{"compound": "Heusler MnRh2Sn", "space_group": "Fm-3m", "method": "r²SCAN+rVV10", "atomic volume [Å^3/atom]": 15.1, "observed": "volume = 15.27 Å³/atom (diffraction)"}
{"compound": "antifluorite sodium telluride", "method": "OFR2", "atomic volume [Å^3/atom]": 30.9, "observed": "volume = 32.60 Å³/atom (diffraction)"}
{"compound": "AlB2-type holmium diboride", "method": "vdW-DF-cx", "atomic volume [Å^3/atom]": 11.8, "observed": "volume = 11.85 Å³/atom (diffraction)"}
{"compound": "bowieite (rhodium(III) sulfide)", "method": "HSEsol", "atomic volume [Å^3/atom]": 15.1, "observed": "volume = 15.54 Å³/atom (diffraction)"}
{"compound": "Heusler AlHfPd2", "space_group": "Fm-3m", "method": "r²SCAN", "atomic volume [Å^3/atom]": 16.3}
{"compound": "antifluorite potassium oxide", "method": "BEEF-vdW", "atomic volume [Å^3/atom]": 23.4, "observed": "volume = 22.22 Å³/atom (diffraction)"}
{"compound": "delta-molybdenum mononitride", "space_group": "P63mc", "method": "LDA", "atomic volume [Å^3/atom]": 9.7, "observed": "volume = 10.01 Å³/atom (diffraction)"}
{"compound": "half-Heusler CoSbZr", "space_group": "F-43m", "method": "r²SCAN+D3", "atomic volume [Å^3/atom]": 18.3}